compound; space group; case; observed; method; remark; result
(010) AsSSe2Tl3 surface; Cm; 14.4 Å slab; -; HSE06@PBE; -; calculated min. direct gap 1.609 eV
(100) CdCu2S4Ti surface; I-42m; 5.4 Å slab; -; PBEsol; -; electron affinity (EA) 4.7 eV
(10-10) AgAl surface; R-3m; 6.7 Å slab; -; PBEsol; -; "mean NN distance 2.660 Å; extent of the slab's atomic coordinates along the surface normal 5.180 Å; smallest interatomic separation 2.621 Å"
(11-20) CoOPtSe surface; R3m; 6.3 Å slab; -; PBE; -; "mean NN distance 1.997 Å; extent of the slab's atomic coordinates along the surface normal 5.211 Å; smallest interatomic separation 1.806 Å"
rock-salt GeSe; Fm-3m; -; -; rev-vdW-DF2; -; frequency of the highest optical mode at Γ in the computed cell 104.2 cm^-1
Ba2NbO6Zr; P4/mmm; -; -; PBE; -; "unit-cell edge length a 5.911 Å; c-axis lattice parameter 4.177 Å; crystallographic density D_x 6.312 g/cm³; mean NN distance 2.241 Å; average distance from Nb to its 6 nearest neighbors 2.061 Å"
WMoS2Se2; Cm; sheet, 2 layers; -; PBE+D3(BJ); doubtful; electron band mass 0.84 m_e
tetragonal potassium niobate; -; Rb substituting for K, 1/8 substitution; -; MACE-MPA-0 (machine-learned potential); -; ΔE_sub 0.4 eV
In5Ga3O12; P1; -; -; SevenNet-0 (machine-learned potential); -; In2O3–Ga2O3 mixing energy (Pbcn endmembers as reference) 18.96 meV atom⁻¹
Rh3Pb2Se2; R-3m; neutral Se vacancy, 28-atom cell; -; r2SCAN; -; "average outward displacement of the defect's nearest neighbors -0.061 Å; maximum displacement of a host atom from its unrelaxed position 0.193 Å"
3R-MoS2; R3m; sheet, 1 layer; MoS2 (2H monolayer, P63/mmc): ionisation energy 6.02 eV (monolayer, UPS); LDA; -; IP 6.2 eV
HfO8Si2Zr; I-4m2; -; -; PBE; -; ΔE_f -3.1 eV per atom
Ag2Cl6Re; R-3; -; -; HSE06@PBE; -; calculated band-gap energy 2.3 eV
(0001) CoNi2 surface; P-3m1; 12.0 Å slab; -; r2SCAN; -; "electronic density of states near the Fermi level (within about 0.2 eV) 0.959 states/eV per atom; spin polarisation in the vicinity of the Fermi level -69.99 %; largest single-site spin moment (m_max) 1.922 μB"
ZrO2; P42/nmc; -; ZrO2 (α, P21/c): formation enthalpy -1094 kJ/mol, or -3.7799 eV/atom (298 K); PBE; doubtful: it includes the strain energy of another functional's geometry; ΔE_f -3.4 eV per atom
InGaAl2N4; Cm; -; -; PBEsol; -; calculated min. direct gap 1.845 eV
CoFe; -; (001)-cut slab, approximately 8 Å thick, {110} in cubic notation, with ruthenium replacing the outermost iron; -; revPBE; -; calculated band-gap energy 0.0 eV
CuPt-ordered InAlP2; R3m; (11-20) surface, 8.0 Å film; -; rSCAN; -; IP 5.8 eV
HgZnS2; P3m1; neutral Hg-on-Zn antisite (site 2 of 3), 36-atom cell; -; PBE0@PBE; -; "calculated largest E_g near the Fermi energy 1.781 eV; calculated highest occupied to lowest unoccupied eigenvalue gap 1.781 eV"
MnPS3; C2/m; -; a = 6.077, b = 10.524, c = 6.796 Å (on the paper's own axes); r2SCAN+rVV10; not the ground state; "unit-cell edge length a 6.045 Å; lattice constant b 10.47 Å; c-axis lattice parameter 6.775 Å; crystallographic density D_x 2.951 g/cm³; mean NN distance 2.142 Å; cell angle beta (conventional cell) 107.1 °"
antifluorite Rb2Se; Fm-3m; (110) surface, 11.5 Å film; -; PBE0@PBE; -; IP 4.4 eV
ordered InBr0.5I0.5; Amm2; isolated sheet, 2L; -; rev-vdW-DF2; -; calculated band-gap energy 1.5 eV
ordered GaSe0.5S0.5; P6_3mc; neutral Se-on-Ga antisite defect (Se_Ga) (next to 1 Ga and 3 Se), biaxially strained by -1.5% in the (0001) plane, supercell of 32 atoms, pure-element chemical potentials; -; PBE+D3(BJ); -; E_f 2.4 eV
(11-20) Ag2As2Ce surface; P-3m1; 6.5 Å slab; -; PBE; -; "mean NN distance 2.697 Å; extent of the slab's atomic coordinates along the surface normal 4.517 Å; smallest interatomic separation 2.622 Å"
(100) AgAlLi2N2 surface; Pmn2_1; 6.4 Å slab; -; HSE06@PBE; doubtful: the cells may differ in a second way, such as a distortion that only some of them made, so their differences needn't come from the stated change; IP 3.9 eV
ordered Hf0.5Ti0.5O2; Pmc2_1; -; -; PBEsol; -; "unit-cell edge length a 3.849 Å; lattice constant b 9.296 Å; c-axis lattice parameter 6.132 Å"
In2SeS; -; Cl substituting for Se in a sheet, 1 in 9; -; PBEsol; doubtful; "M_tot per cell 0.488 μB; largest single-site spin moment (m_max) 0.044 μB"
MoNbSi6W; Imm2; neutral missing Si atom (V_Si) (next to 2 Mo, 2 Nb, 5 Si and 1 W), 27 atoms per supercell, pure elements as reference; -; PBE; -; E_f 3.0 eV
(110) zinc-blende SZn surface; -; 7.6 Å slab; ionisation energy 7.5 eV ((110) face, photoemission); LDA; -; IP 6.3 eV
GaInSeTe; Cm; isolated sheet, layer number N = 1; -; LDA; -; IP 5.7 eV
hexagonal diamond Sn; P6_3/mmc; -; Sn (I41/amd): volume 27.06 Å³/atom (298 K, diffraction); PET-OMat-S (machine-learned potential); -; volume 37 Å³/atom
(11-20) Hf2NiPtSn2 surface; R3m; 8.7 Å slab; -; PBEsol; -; vacuum work function 4.3 eV